Computed values

Experiment gives undoped LuVO4 (I41/amd) a band gap of 3.87 eV (luminescence excitation spectra).
Q: What does DD-r2SCANH give for an antimony atom occupying a lutetium lattice site in zircon lutetium orthovanadate (1 in every 6 substituted)?
A: The calculated largest eigenvalue gap in the neighborhood of the Fermi level is 3.995 eV and the calculated energy separation between the highest filled and lowest empty states is 3.995 eV.